First-principles data

TiCoCu [I4mm] by MACE-MPA-0 (machine-learned potential) → elastic constant C$_{44}$ 82.19 GPa, ν (Hill average) 0.331
TaMnPt6 [P4/mmm] by PET-OMat-S (machine-learned potential) → elastic constant C$_{44}$ 127.6 GPa, ν (Hill average) 0.315, isotropic aggregate V$_{P}$ 4.340 km s⁻¹, v$_{t}$ (polycrystal) 2.257 km s⁻¹, Debye temperature Θ$_{D}$ from the average sound velocity 300.9 K
zinc lead selenide (Zn$_{2}$PbSe$_{4}$) [#82] by MACE-MPA-0 (machine-learned potential) → elastic constant C$_{44}$ 21.76 GPa, ν (Hill average) 0.299, isotropic aggregate V$_{P}$ 3.008 km s⁻¹, v$_{t}$ (polycrystal) 1.611 km s⁻¹, Debye temperature Θ$_{D}$ from the average sound velocity 177.9 K
niobium selenide (Nb$_{5}$Se$_{4}$) [#87], fixed Hf$_{5}$Se$_{4}$ cell by SevenNet-l3i5 (machine-learned potential) → elastic constant C$_{44}$ 37.66 GPa, ν (Hill average) 0.188, isotropic aggregate V$_{P}$ 3.256 km s⁻¹, v$_{t}$ (polycrystal) 2.018 km s⁻¹, Debye temperature Θ$_{D}$ from the average sound velocity 236.9 K [experiment: unstrained Nb5Se4 (I4/m): Debye temperature 298 K (polycrystal, calorimetric, low-temperature heat capacity)]
Zr$_{4}$TiC$_{2}$Se [#187] by MACE-MPA-0 (machine-learned potential) → elastic constant C$_{44}$ 38.93 GPa, ν (Hill average) 0.316, isotropic aggregate V$_{P}$ 5.757 km s⁻¹, v$_{t}$ (polycrystal) 2.985 km s⁻¹, Debye temperature Θ$_{D}$ from the average sound velocity 386.2 K
calcium nickel aluminum silicide (CaNi$_{2}$AlSi) [#119] by MACE-MPA-0 (machine-learned potential) → elastic constant C$_{44}$ 52.10 GPa, ν (Hill average) 0.305, isotropic aggregate V$_{P}$ 5.435 km s⁻¹, v$_{t}$ (polycrystal) 2.879 km s⁻¹, Debye temperature Θ$_{D}$ from the average sound velocity 379.2 K
In$_{4}$Al$_{2}$N$_{3}$As$_{3}$ [#156] by MACE-MPA-0 (machine-learned potential) → elastic constant C$_{44}$ 29.55 GPa, ν (Hill average) 0.354, calculated Vickers hardness (empirical relation) 4.060 GPa, isotropic aggregate V$_{P}$ 4.691 km s⁻¹, v$_{t}$ (polycrystal) 2.230 km s⁻¹, Debye temperature Θ$_{D}$ from the average sound velocity 275.3 K
InSeBr [P63mc] by vdW-DF3-opt2 (remark: doubtful: the cell is unstable against strain in DFT) → elastic constant C$_{44}$ 6.59 GPa, ν (Hill average) 0.326
Ga$_{7}$P$_{4}$As$_{3}$ [#160] by MACE-MPA-0 (machine-learned potential) → elastic constant C$_{44}$ 35.80 GPa, ν (Hill average) 0.275, calculated Vickers hardness (empirical relation) 6.014 GPa, isotropic aggregate V$_{P}$ 5.334 km s⁻¹, v$_{t}$ (polycrystal) 2.973 km s⁻¹, Debye temperature Θ$_{D}$ from the average sound velocity 351.6 K
V$_{2}$Fe intermetallic [#139], fixed V$_{2}$Ru cell by PET-OMat-S (machine-learned potential) → elastic constant C$_{44}$ 63.64 GPa, ν (Hill average) 0.344, isotropic aggregate V$_{P}$ 6.284 km s⁻¹, v$_{t}$ (polycrystal) 3.064 km s⁻¹, Debye temperature Θ$_{D}$ from the average sound velocity 431.3 K
RuCu$_{3}$Al$_{6}$ intermetallic [#156] by SevenNet-0 (machine-learned potential) → elastic constant C$_{44}$ 24.37 GPa, ν (Hill average) 0.395, isotropic aggregate V$_{P}$ 5.391 km s⁻¹, v$_{t}$ (polycrystal) 2.250 km s⁻¹, Debye temperature Θ$_{D}$ from the average sound velocity 306.2 K
CdAlAsTe [#160] by SevenNet-l3i5 (machine-learned potential) → elastic constant C$_{44}$ 15.21 GPa, ν (Hill average) 0.328, isotropic aggregate V$_{P}$ 3.817 km s⁻¹, v$_{t}$ (polycrystal) 1.933 km s⁻¹, Debye temperature Θ$_{D}$ from the average sound velocity 209.9 K
Ga$_{3}$Al$_{2}$N$_{4}$P [#160] by PET-OMAD-S (machine-learned potential) → elastic constant C$_{44}$ 72.96 GPa, ν (Hill average) 0.287, calculated Vickers hardness (empirical relation) 11.50 GPa, isotropic aggregate V$_{P}$ 7.376 km s⁻¹, v$_{t}$ (polycrystal) 4.033 km s⁻¹, Debye temperature Θ$_{D}$ from the average sound velocity 578.2 K
PtPd5 [P-62m] by MACE-MPA-0 (machine-learned potential) → elastic constant C$_{44}$ 40.24 GPa, ν (Hill average) 0.364, isotropic aggregate V$_{P}$ 4.135 km s⁻¹, v$_{t}$ (polycrystal) 1.914 km s⁻¹, Debye temperature Θ$_{D}$ from the average sound velocity 257.0 K
Mg$_{2}$Hf$_{2}$Mn intermetallic [#139] by PET-OMat-S (machine-learned potential) → elastic constant C$_{44}$ 37.16 GPa, ν (Hill average) 0.316, isotropic aggregate V$_{P}$ 3.731 km s⁻¹, v$_{t}$ (polycrystal) 1.934 km s⁻¹, Debye temperature Θ$_{D}$ from the average sound velocity 238.1 K
MoWC2 [P-6m2], on the lattice of NbMoC2 by MACE-MPA-0 (machine-learned potential) → elastic constant C$_{44}$ 115.5 GPa, ν (Hill average) 0.295, isotropic aggregate V$_{P}$ 6.893 km s⁻¹, v$_{t}$ (polycrystal) 3.719 km s⁻¹, Debye temperature Θ$_{D}$ from the average sound velocity 556.1 K